compound & space group & case & method & mean atomic volume [A^3/atom] & lab value \\
\hline
CdCuAs & I4$_{1}$md & - & DFT (PBEsol) & 18.4 & - \\
CoCuAg & I4mm & at 8 GPa & SevenNet-0 (machine-learned potential) & 12.8 & - \\
Zr$_{4}$MnPd$_{3}$ & P4/mmm & - & DFT (r2SCAN) & 17.9 & - \\
FePd$_{2}$PtNi$_{4}$ & Pmmm & - & EAM (force field) & 12.4 & - \\
Fe3C & P6322 & -1.5% biaxial strain in the (0001) plane & PET-OMat-S (machine-learned potential) & 9.9 & unstrained Fe3C (Pnma): volume = 9.66 Å³/atom (4 K, diffraction) \\
Cr$_{5}$B$_{3}$ & I4/mcm & +1.5% biaxial strain in the (001) plane & SCAN+rVV10 & 9.1 & unstrained Cr5B3 (I4/mcm): volume = 9.91 Å³/atom (diffraction) \\
Ta$_{2}$TiSiC$_{4}$ & P3m1 & - & optB86b-vdW & 12.9 & - \\
YSc4Ir5 & P4/mmm & +2.4% biaxial strain in the (001) plane & DFT (PBEsol) & 17.2 & - \\
Ga$_{2}$O$_{6}$BrCl & R3m & - & r2SCAN0+SOC & 16.7 & - \\
In$_{6}$P$_{4}$AsSb & P3m1 & at 3 GPa & DFT (PBEsol) & 25.9 & - \\
Zr$_{2}$CrWTa$_{4}$C$_{8}$ & P-1 & - & hybrid DFT (HSE06) & 11.2 & - \\
orthorhombic CsPbBr$_{3}$ & Pnma & - & SCAN & 37.7 & volume = 39.66 Å³/atom (293 K, diffraction) \\
Hf$_{2}$TiPd$_{4}$Bi$_{4}$ & Pm & - & PET-OMAD-S (machine-learned potential) & 21.3 & - \\
CrGaF$_{6}$ & P-3 & - & DFT (PBEsol) & 11.7 & - \\
Ta3VCo2 & Fmm2 & - & DFT (r2SCAN) & 14.6 & - \\
MoN & P6$_{3}$/mmc & +1.6% uniaxial strain along [1-100] & DFT (PBEsol) & 9.9 & unstrained MoN (P63mc): volume = 10.01 Å³/atom (diffraction) \\